Simulation summary

According to PBE+D3(BJ), Mo4S2Se5Te (P3m1) has a volume of 19.5 Å³/atom. At the PBE level, NaLiSb2Se4 (P21/m) (2 + 2 superlattice) shows a volume of 25.9 Å³/atom. When CsCl (Fm-3m) is measured, the volume is 43.24 Å³/atom (diffraction). At the PET-OMAD-S (machine-learned potential) level, rock-salt CsCl (Fm-3m) shows a volume of 40.9 Å³/atom. According to PBE+D3(BJ), Ta2W2Se7S (Cm) (periodic 1/1 multilayer) has a volume of 20.3 Å³/atom. Measurements on Y2O3 (Ia-3) find a volume of 14.90 Å³/atom (295 K, diffraction). At the MACE-MPA-0 (machine-learned potential) level, A-type Y2O3 (P-3m1) shows a volume of 13.9 Å³/atom. According to GFN1-xTB (tight binding), ordered Ga0.5Al0.5As (R3m) has a volume of 22.8 Å³/atom. According to r2SCAN, ordered NiSi0.25Ge0.75 (Pm) has a volume of 12.9 Å³/atom. Experiment gives BeBr2 (Ibam) a volume of 26.77 Å³/atom (diffraction). At the PET-OMat-S+D3(BJ) (machine-learned potential) level, BeBr2 (Ibam) shows a volume of 26.3 Å³/atom.